First-principles data

Q: What does DFT (LDA) give for orthorhombic Ru2AsO [Pmm2, No. 25]?
A: The density of states within about 0.2 eV of the Fermi level is 1.127 states/eV per atom and the mean Fermi velocity is 2.250 10⁵ m/s.

Task: estimate the vdW-DF-cx result for SnGeO2 [Cmc21].
Answer: formation energy -1.29 eV per atom

Q: What does DFT (PBEsol) give for tetragonal perovskite barium metatitanate?
A: The volume is 12.7 Å³ per atom.
As measured, it has a volume of 12.81 Å³/atom (298 K, diffraction).

Q: What does PET-MAD-S 1.6+D3(BJ) (machine-learned potential) give for tetragonal AgKTe [P4/nmm, No. 129] (uniaxial strain ε = +1.5% along [100])?
A: The volume is 29.5 Å³ per atom.

Task: estimate the PW91 result for a sheet of PbO2.
Answer: mean in-plane Young's modulus of the sheet 75.48 N/m

Q: What does DFT (PBE) give for Ta2WPtSi4 [Pm] (+0.75% uniaxial strain along [010])?
A: The longest distance from W to its first shell of neighbours is 2.619 Å and the mean transverse strain is -0.356 %.

Task: estimate the GFN1-xTB (tight binding) result for rhombohedral AlGaIn5N7 [R3m, No. 160].
Answer: volume 15.9 Å³ per atom

Q: What does DFT (LDA) give for Al4TeSe2S [P3m1]?
A: The volume is 24.6 Å³ per atom.

Task: estimate the r2SCAN+D3(BJ) result for monoclinic TaZr2HfSe8 [C2/m, No. 12] (strained +2.4% in shear between [001] and [010]).
Answer: mean distance to the nearest neighbour 2.642 Å, shortest distance from Zr to its first shell of neighbours 2.663 Å and longest distance from Zr to its first shell of neighbours 2.680 Å

Q: What does DFT (PBE) give for ScAuGe [P63mc] (at 5 GPa)?
A: The volume is 18.2 Å³ per atom.
Experimentally, ScAuGe (P63mc) at ambient pressure has a volume of 18.34 Å³/atom (diffraction).

Q: What does DFT (r2SCAN) give for trigonal ordered Mg0.5Cd0.5Te [P3m1, No. 156]?
A: The volume is 34.5 Å³ per atom.

Task: estimate the DFT (PBEsol) result for tetragonal ScH2F [P4/mmm, No. 123].
Answer: lowest optical phonon at the zone centre (negative if imaginary) -343.4 cm⁻¹

Q: What does DFT (LDA) give for monoclinic Ta3HfC4 [C2/m, No. 12]?
A: The density of states within about 0.2 eV of the Fermi level is 0.295 states/eV per atom.

Task: estimate the rigid-ion Morse (force field) result for monoclinic ScAlO3 (scandium orthoaluminate) [C2/m, No. 12] (-3% [010] uniaxial strain, lateral dimensions fixed).
Answer: energy relative to the unstrained cell 10.71 meV/atom and uniaxial stress, positive in tension -11.36 GPa

Task: estimate the DFT (r2SCAN) result for orthorhombic Sn3Pb3STe5 [Pmmm, No. 47].
Answer: volume 32.4 Å³ per atom

Task: estimate the SevenNet-l3i5+D3(BJ) (machine-learned potential) result for monoclinic Hg5ZnS6 [Pm, No. 6].
Answer: volume 24.8 Å³ per atom

Task: estimate the PET-OMAD-S (machine-learned potential) result for cubic LaAs (lanthanum monoarsenide) [F-43m, No. 216].
Answer: volume 38.2 Å³ per atom
As measured, LaAs (Fm-3m) has a volume of 29.09 Å³/atom (diffraction).

Q: What does LAK give for Ag3Au3Pb2 [R3m]?
A: The density of states within about 0.2 eV of the Fermi level is 0.262 states/eV per atom.

Q: What does DFT (PBE) give for trigonal Pt2EuKAs2 [P-3m1, No. 164] (remark: doubtful)?
A: The density of states within about 0.2 eV of the Fermi level is 0.904 states/eV per atom and the spin polarisation near the Fermi level is 3.41 %.

Q: What does DFT (PBE) give for kagome iron monogermanide (AFM stacking of FM (0001) layers)?
A: The magnetic moment is 0.00 μB per atom.
In experiments on FeGe (cubic B20, P213), the saturation moment per atom is 0.5 μB.

Task: estimate the r2SCAN+D3(BJ) result for monoclinic Ta2ZrHfSe8 [P2/m, No. 10].
Answer: shortest distance from Zr to its first shell of neighbours 2.668 Å and longest distance from Zr to its first shell of neighbours 2.678 Å

Task: estimate the RPBE result for orthorhombic SrTiO3 (strontium titanium trioxide) [Pnma, No. 62] (with the lattice vectors of SrHfO3).
Answer: electron effective mass 0.63 electron masses
In the lab, SrTiO3 (phase not stated) shows an electron mass of 4.9 m_e (5.3e+20 carriers per cm³, 4.2 K, density-of-states, all ellipsoids, n-type hydrogen-reduced, magnetic susceptibility).

Q: What does DFT (PBE) give for orthorhombic Ga2MnV17Ge4 [Pmm2, No. 25]?
A: The largest spin moment on one atom is 0.000 μB.

Task: estimate the PET-MAD-S 1.6 (machine-learned potential) result for ZrMo3N4 [P-6m2] (P3m1 order with 6% unlike pairs).
Answer: transverse speed of sound in a polycrystal 4.370 km/s and elastic Debye temperature 658.7 K